Compound & Space group & Functional & Result & observed \\
\hline
Ba₆ZnMn₂Cl₆F₁₂ & P3̄ & HSE06 & calculated least direct gap 5.28 eV & - \\
Ca2N2S & C2/c & HSE06 & calculated least direct gap 1.82 eV & - \\
NH₄NbO(C₂O₄)₂·4H₂O & P2₁/m & r²SCAN+rVV10 & calculated least direct gap 3.90 eV & - \\
Na₃Tl₃PdO₈ & R3̄m & HSE06 & calculated least direct gap 2.32 eV; calculated band gap with spin-orbit coupling 2.29 eV; calculated least direct gap with spin-orbit coupling 2.29 eV & - \\
LiCa₂AuN₂ & P4₂/mnm & HSE06 & calculated least direct gap 1.75 eV; calculated band gap with spin-orbit coupling 1.60 eV; calculated least direct gap with spin-orbit coupling 1.60 eV & - \\
Na₃AcNp₂Te₆ & C2/m & HSE06 & calculated least direct gap 1.92 eV & - \\
Ag₂ZnZr₂F₁₄ & C2/m & HSE06 & calculated least direct gap 3.04 eV & - \\
tartaric acid & P1̄ & HSE06 & calculated least direct gap 5.84 eV; calculated band gap with spin-orbit coupling 5.79 eV & - \\
KSiBO4 & P31c & HSE06 & calculated least direct gap 7.31 eV; calculated band gap with spin-orbit coupling 7.31 eV & - \\
BaPd2F6 & I4/mmm & r2SCAN & calculated least direct gap 0.77 eV & - \\
PbZn(SeO4)2 & R-3 & HSE06 & calculated least direct gap 5.33 eV; calculated band gap with spin-orbit coupling 4.82 eV; calculated least direct gap with spin-orbit coupling 5.02 eV & - \\
MgMn₂(PO₄)₂F₂ & P1 & HSE06 & calculated least direct gap 3.08 eV & - \\
Rb2K5O2I3 & I4/mmm & HSE06 & calculated least direct gap 2.40 eV; calculated band gap with spin-orbit coupling 2.39 eV; calculated least direct gap with spin-orbit coupling 2.39 eV & - \\
Na₃Ag₂Br₅ & I4/mmm & HSE06 & calculated least direct gap 4.06 eV; calculated band gap with spin-orbit coupling 2.71 eV & - \\
C₇H₁₇NaO₁₀ & P2₁ & HSE06 & calculated least direct gap 6.53 eV; calculated band gap with spin-orbit coupling 6.53 eV & - \\
Na₁₀O₃Br₄ & I4/mmm & HSE06 & calculated least direct gap 3.39 eV; calculated band gap with spin-orbit coupling 3.38 eV & - \\
PbC₄N₆ & Pnma & HSE06 & calculated least direct gap 4.77 eV; calculated band gap with spin-orbit coupling 4.18 eV; calculated least direct gap with spin-orbit coupling 4.18 eV & - \\
BaNb2O4 & Pbcm & GW (G0W0 from r²SCAN) & calculated least direct gap 1.46 eV; quasiparticle weight at valence top 0.75; quasiparticle weight at conduction bottom 0.79; calculated band gap with spin-orbit coupling 1.38 eV; calculated least direct gap with spin-orbit coupling 1.46 eV & - \\
KTl2In3Cl6 & C2/m & HSE06 & calculated least direct gap 2.83 eV; calculated band gap with spin-orbit coupling 2.72 eV; calculated least direct gap with spin-orbit coupling 2.72 eV & - \\
TlCeFeS₃ & Cmcm & HSE06 & calculated least direct gap 1.16 eV & - \\
Tl₂Np₃SnS₈ & R3m & r²SCAN+rVV10 & calculated least direct gap 0.74 eV; calculated band gap with spin-orbit coupling 0.65 eV & - \\
Cs₂CaPuI₆ & Fm3̄m & r²SCAN+U & calculated least direct gap 1.00 eV; calculated band gap with spin-orbit coupling 0.47 eV & - \\
C₂₄H₂₄O₁₈Yb₂ & P1̄ & HSE06 & calculated least direct gap 3.79 eV & - \\
K4Au2BiSb & Amm2 & r²SCAN+rVV10 & calculated least direct gap 1.30 eV; calculated band gap with spin-orbit coupling 1.07 eV & - \\
OsSbS & P21/c & GW (G0W0 from r²SCAN) & calculated least direct gap 1.67 eV; quasiparticle weight at valence top 0.77; quasiparticle weight at conduction bottom 0.77; calculated band gap with spin-orbit coupling 1.50 eV; calculated least direct gap with spin-orbit coupling 1.59 eV & band gap 1.2 eV (powder, 300 K, handbook value), band gap 1.2 eV (thermal gap, from data above 700 K, resistivity vs temperature) \\
AuRuF₆ & R3̄ & HSE06 & calculated least direct gap 1.04 eV & - \\
ordered inverse spinel zinc orthostannate & P4₁22 & HSE06 & calculated least direct gap 3.26 eV; calculated band gap with spin-orbit coupling 3.26 eV; calculated least direct gap with spin-orbit coupling 3.26 eV & - \\
K₂MnS₂ & Ibam & HSE06 & calculated least direct gap 3.78 eV & - \\
C₁₂H₈Br₂N₂O₂Os & Pc & HSE06 & calculated least direct gap 2.94 eV; calculated band gap with spin-orbit coupling 2.74 eV; calculated least direct gap with spin-orbit coupling 2.81 eV & - \\
PbMgCdF6 & P-31c & HSE06 & calculated least direct gap 5.86 eV; calculated band gap with spin-orbit coupling 5.36 eV; calculated least direct gap with spin-orbit coupling 5.59 eV & - \\
CsPuP₂S₇ & P2₁/c & HSE06 & calculated least direct gap 3.19 eV & - \\
LaCuSeS & P2₁/c & HSE06 & calculated least direct gap 1.64 eV; calculated band gap with spin-orbit coupling 1.61 eV & - \\